DFT results

[optB86b-vdW] PtReSe2Te2, atomically thin sheet: DOS within ~0.2 eV of EF = 0.522 states/eV per atom
[PBEsol] orthorhombic Al3Co3NbTi (space group Pmm2), with the lattice vectors of TiNbRu3Al3: DOS within ~0.2 eV of EF = 0.956 states/eV per atom, spin polarization near the Fermi level = -15.04 %, maximum local spin moment = 0.984 μ_B
[vdW-DF] AgScInAl (space group Pmmm), on the lattice of MgScInAl: DOS within ~0.2 eV of EF = 0.599 states/eV per atom, mean Fermi velocity ⟨vF⟩ = 5.701 10⁵ m/s
[SG4] orthorhombic AlCu5NiRu (space group Pmm2): DOS within ~0.2 eV of EF = 0.765 states/eV per atom
[vdW-DF3-opt1] trigonal GeS3Sn (space group P-31m): DOS within ~0.2 eV of EF = 0.464 states/eV per atom
[HSE12] tetragonal Ge4Pt3Sr2Zn (space group P-4m2): DOS within ~0.2 eV of EF = 0.292 states/eV per atom
[HSE06] Y4CoNi3Sn2 (space group Cm), -0.5% biaxial strain in the (010) plane: DOS within ~0.2 eV of EF = 0.408 states/eV per atom, strain energy Es = 0.393 meV/atom, mean biaxial stress (tension positive) = -0.732 GPa
[PBEsol] Sr3NiN2O (space group P4/mmm) (remark: not the ground state): DOS within ~0.2 eV of EF = 0.245 states/eV per atom, spin polarization near the Fermi level = -8.62 %, maximum local spin moment = 0.902 μ_B
[AM05] orthorhombic Ge3Lu (space group Cmcm), with the lattice vectors of TiGe3: DOS within ~0.2 eV of EF = 0.292 states/eV per atom
[r2SCAN] Ti3Cu4 (space group I4/mmm), -1.2% biaxial strain in the (001) plane: DOS within ~0.2 eV of EF = 0.390 states/eV per atom, spin polarization near the Fermi level = -6.17 %, maximum local spin moment = 0.410 μ_B, strain energy Es = 3.032 meV/atom, mean biaxial stress (tension positive) = -2.646 GPa; vs experimental value: unstrained Ti3Cu4 (I4/mmm): ordered moment 0.17 μB (single crystal, for Ti, 5 K, single-crystal neutron diffraction)
[HSE06] TaIr3Ga2 (space group P4/mmm), at 5 GPa: DOS within ~0.2 eV of EF = 0.217 states/eV per atom, isotropic shear modulus μ (Hill approximation) = 133.1 GPa, Hill Young's modulus EH = 347.5 GPa, elastic stiffness coefficient c11 = 500.0 GPa, elastic stiffness coefficient c12 = 187.4 GPa, elastic stiffness coefficient c13 = 212.9 GPa
[HSE06] orthorhombic Co4La2MgZn (space group Amm2), with the lattice vectors of Sc2Co4MgZn: DOS within ~0.2 eV of EF = 0.391 states/eV per atom
[rVV10] rock-salt TaC (space group Fm-3m), -0.8% biaxial strain in the (001) plane: DOS within ~0.2 eV of EF = 0.314 states/eV per atom, mean Fermi velocity ⟨vF⟩ = 9.603 10⁵ m/s, strain energy Es = 4.175 meV/atom, mean biaxial stress (tension positive) = -6.854 GPa
[optB88-vdW] BaSrNb2O6 (space group Imm2), on the lattice of BaSrTi2O6: DOS within ~0.2 eV of EF = 0.217 states/eV per atom
[PBEsol] Ir2NiCu2Al5 (space group Cm), +3% biaxial strain in the (010) plane: DOS within ~0.2 eV of EF = 0.420 states/eV per atom, strain energy Es = 20.59 meV/atom, mean biaxial stress (tension positive) = 7.256 GPa
[HSE06] tetragonal AlCu6Zr (space group P4/mmm), with the lattice vectors of ZrPt6Al: DOS within ~0.2 eV of EF = 0.400 states/eV per atom
[MS2] tetragonal InMnPt6 (space group P4/mmm): DOS within ~0.2 eV of EF = 0.764 states/eV per atom, spin polarization near the Fermi level = 16.01 %, maximum local spin moment = 3.892 μ_B
[PBEsol] hexagonal Al6CoNi (space group P-6m2): DOS within ~0.2 eV of EF = 0.344 states/eV per atom
[MS0] tetragonal Cl5CuFr2 (space group P4/mmm): DOS within ~0.2 eV of EF = 0.334 states/eV per atom, spin polarization near the Fermi level = 66.05 %
[r2SCAN] cubic BaFeO3 (space group Pm-3m): DOS within ~0.2 eV of EF = 0.131 states/eV per atom, maximum local spin moment = 3.455 μ_B
[OFR2] cubic CuIr7 (space group Fm-3m), -3% biaxial strain parallel to (001) (remark: doubtful: the average over energy may be far from the value at the Fermi level itself, and can even change the other way): DOS within ~0.2 eV of EF = 1.230 states/eV per atom
[PBEsol] rhombohedral Al4GaN2Sb3 (space group R3m): DOS within ~0.2 eV of EF = 0.239 states/eV per atom
[HSE06] monoclinic MoP2 (molybdenum diphosphide) (space group C2/m), uniaxial [001] strain of -2.4%: DOS within ~0.2 eV of EF = 0.152 states/eV per atom, strain energy Es = 8.484 meV/atom, stress along the uniaxial loading direction (positive for tension) = -8.150 GPa
[HSE06] orthorhombic As2TiV (space group Pmc21), with the lattice vectors of VCrAs2: DOS within ~0.2 eV of EF = 0.389 states/eV per atom